Calculated properties

| crystal | space group | case | method | result | measured |
|---|---|---|---|---|---|
| Sr2AlNbO6 | P4/mmm | - | r²SCAN | volumetric mass density 5.392 g/cc; average distance from each atom to its closest neighbor 2.084 Å; a 3.932 Å; unit-cell parameter c 7.792 Å; average nearest-neighbor distance at the 6-coordinate Nb site 1.962 Å | - |
| TiCuAl | I4mm | - | GGA-PBEsol | volumetric mass density 5.435 g/cc; average distance from each atom to its closest neighbor 2.588 Å; a 2.831 Å; unit-cell parameter c 10.55 Å; average nearest-neighbor distance at the 14-coordinate Ti site 2.858 Å | - |
| tetragonal CuO<sub>4</sub>Sn<sub>3</sub> | #99 | - | rev-vdW-DF2 | volumetric mass density 5.991 g/cc; average distance from each atom to its closest neighbor 2.136 Å; a 3.844 Å; unit-cell parameter c 9.073 Å; average nearest-neighbor distance at the 4-coordinate Cu site 1.954 Å | - |
| rhombohedral Al<sub>2</sub>GeO<sub>6</sub>Sn | #146 | - | GGA-PBE | volumetric mass density 5.302 g/cc; average distance from each atom to its closest neighbor 1.958 Å; a 5.213 Å; unit-cell parameter c 13.62 Å; average nearest-neighbor distance at the 6-coordinate Ge site 2.325 Å | - |
| trigonal GeS<sub>3</sub>Se<sub>3</sub>Sn<sub>2</sub> | #156 | - | rev-vdW-DF2 | volumetric mass density 5.035 g/cc; average distance from each atom to its closest neighbor 2.614 Å; a 3.697 Å; unit-cell parameter c 17.92 Å; average nearest-neighbor distance at the 6-coordinate Ge site 2.610 Å | - |
| Hg2SSe | Pmc21 | - | GGA-PBEsol | volumetric mass density 7.807 g/cc; average distance from each atom to its closest neighbor 2.580 Å | - |
| LaAg | Pm-3m | - | GGA-PBEsol | volumetric mass density 7.745 g/cc; average distance from each atom to its closest neighbor 3.251 Å; a 3.754 Å; average nearest-neighbor distance at the 8-coordinate Ag site 3.251 Å | a = 3.76 Å (diffraction) |
| orthorhombic Al<sub>13</sub>Co<sub>2</sub>Zn | #38 | - | GGA-PBE | volumetric mass density 3.600 g/cc; average distance from each atom to its closest neighbor 2.579 Å; a 8.980 Å; length of lattice vector b 5.331 Å; unit-cell parameter c 10.29 Å; average nearest-neighbor distance at the 12-coordinate Zn site 2.851 Å | - |
| trigonal O<sub>9</sub>Pb<sub>2</sub>SnZr<sub>3</sub> | #164 | - | r²SCAN | volumetric mass density 7.263 g/cc; average distance from each atom to its closest neighbor 2.189 Å; a 5.889 Å; unit-cell parameter c 7.237 Å; average nearest-neighbor distance at the 6-coordinate Zr site 2.089 Å | - |
| trigonal Ge<sub>2</sub>SiSn | #156 | P3m1 ordered phase, 33% dissimilar pairs | GGA-PBE | volumetric mass density 4.698 g/cc; average distance from each atom to its closest neighbor 2.501 Å; a 4.178 Å; unit-cell parameter c 20.49 Å | - |
| Ga2ScAlO6 | R-3 | - | GGA-PBEsol | volumetric mass density 4.971 g/cc; average distance from each atom to its closest neighbor 1.923 Å; a 5.112 Å; unit-cell parameter c 13.61 Å; average nearest-neighbor distance at the 6-coordinate Ga site 2.045 Å | - |
| tetragonal N<sub>5</sub>Nb<sub>4</sub> | #87 | - | GGA-PBE | volumetric mass density 7.203 g/cc; average distance from each atom to its closest neighbor 2.117 Å; a 6.886 Å; unit-cell parameter c 4.294 Å; average nearest-neighbor distance at the 6-coordinate Nb site 2.167 Å | a = 6.873, c = 4.298 Å (diffraction) |
| HfSn | Pm-3m | - | GGA-PBEsol | volumetric mass density 11.53 g/cc; average distance from each atom to its closest neighbor 3.029 Å; a 3.498 Å; minimum Sn–neighbor distance d<sub>min</sub> 3.029 Å | - |
| tetragonal Au<sub>2</sub>Sc | #139 | - | GGA-PBEsol | volumetric mass density 13.66 g/cc; average distance from each atom to its closest neighbor 2.848 Å; a 3.505 Å; unit-cell parameter c 8.687 Å; average nearest-neighbor distance at the 10-coordinate Sc site 2.870 Å | a = 3.508, c = 8.725 Å (MoSi2 type) |
| trigonal Au<sub>2</sub>Ga<sub>2</sub>Se<sub>3</sub>Te | #156 | - | PBE+D3(BJ) | volumetric mass density 7.614 g/cc; average distance from each atom to its closest neighbor 2.514 Å; a 3.809 Å; unit-cell parameter c 15.59 Å; average nearest-neighbor distance at the 4-coordinate Au site 2.579 Å | - |
| cubic BaZrO3 | Pm-3m | - | GGA-PBE | volumetric mass density 6.092 g/cc; average distance from each atom to its closest neighbor 2.287 Å; a 4.224 Å; average nearest-neighbor distance at the 5-coordinate Ba site 2.987 Å | density 6.26 g/cm³ (cubic, theoretical (X-ray) density), a = 4.192 Å (cubic perovskite) |
| orthorhombic BBaC<sub>7</sub> | #38 | - | GGA-PBEsol | volumetric mass density 3.289 g/cc; average distance from each atom to its closest neighbor 1.618 Å; a 5.275 Å; length of lattice vector b 5.062 Å; unit-cell parameter c 8.779 Å; average nearest-neighbor distance at the 12-coordinate Ba site 3.022 Å | - |
| orthorhombic GaO<sub>3</sub>Sc | #62 | - | r²SCAN | volumetric mass density 5.358 g/cc; average distance from each atom to its closest neighbor 1.987 Å; a 5.354 Å; length of lattice vector b 7.489 Å; unit-cell parameter c 5.030 Å; minimum Ga–neighbor distance d<sub>min</sub> 1.950 Å | - |
| NaRb3H4 | C2 | - | r²SCAN | volumetric mass density 2.500 g/cc; average distance from each atom to its closest neighbor 2.732 Å; a 8.086 Å; length of lattice vector b 16.29 Å; unit-cell parameter c 6.929 Å; ∠(a, c) of the conventional cell 124.4 ° | - |
| rhombohedral MgSb<sub>2</sub>Zr | #166 | - | GGA-PBEsol | volumetric mass density 6.003 g/cc; average distance from each atom to its closest neighbor 2.915 Å; a 4.030 Å; unit-cell parameter c 21.18 Å; average nearest-neighbor distance at the 6-coordinate Sb site 2.921 Å | - |
| Pt2SSe3 | C2/m | - | PBE+D3(BJ) | volumetric mass density 9.478 g/cc; average distance from each atom to its closest neighbor 2.470 Å; a 9.646 Å; length of lattice vector b 7.434 Å; unit-cell parameter c 8.026 Å; ∠(a, c) of the conventional cell 126.6 ° | - |
| Tl₂CO | P3m1 | - | GGA-PBE | volumetric mass density 9.435 g/cc; average distance from each atom to its closest neighbor 2.302 Å; a 3.834 Å; unit-cell parameter c 6.040 Å; average nearest-neighbor distance at the 4-coordinate Tl site 2.327 Å | - |
| CdTe | P63/mmc | - | LDA | volumetric mass density 6.249 g/cc; average distance from each atom to its closest neighbor 2.782 Å; a 4.818 Å; unit-cell parameter c 6.344 Å; average nearest-neighbor distance at the 3-coordinate Cd site 2.782 Å | CdTe (F-43m): density 5.854 g/cm³ (single crystal, 293 K) |
| monoclinic AgAlBr<sub>2</sub>Cl<sub>2</sub> | #8 | - | PBE+D3(BJ) | volumetric mass density 4.115 g/cc; average distance from each atom to its closest neighbor 2.458 Å; a 12.11 Å; length of lattice vector b 3.631 Å; unit-cell parameter c 6.910 Å; ∠(a, c) of the conventional cell 103.8 ° | - |